crystal; symmetry; case; theory; remark; result; measured
ScPOTeSe2; P1; -; DFT (r2SCAN); -; mean atomic volume 26.4 Å³ per atom; -
Ti8Fe2ZnCd; I4/mmm; +0.75% uniaxial deformation along [001]; vdW-DF-cx; -; calculated band gap Eg 0.00 eV; -
CoCuAl4; R-3m; -; optB86b-vdW; -; mean density of states in a window of roughly ±0.2 eV centred on EF 0.480 states/eV per atom; -
MgCd3SeTe3; P3m1; +1.5% uniaxial deformation along [11-20]; PET-MAD-S 1.6 (machine-learned potential); -; "ΔE vs. the undeformed cell 0.743 meV atom⁻¹; uniaxial tensile stress (negative in compression) 0.501 GPa"; -
MoCl6; P-31m; at 2 GPa; rVV10; -; mean atomic volume 22.6 Å³ per atom; -
ScZn2SbO6; R3; +1.2% uniaxial deformation along [0001]; DFT (LDA); -; mean atomic volume 10.9 Å³ per atom; -
CaO; -; +3.6% [110]/[001] shear strain; DFT-PBEsol; without LO-TO splitting; highest phonon wavenumber at q = 0 (without LO–TO splitting) 274 cm-1; unstrained CaO (Fm-3m): highest zone-centre phonon = 295 cm⁻¹ (infrared dielectric response)
SrYB2O6; R-3; -; hybrid DFT (HSE06); -; calculated band gap Eg 0.00 eV; -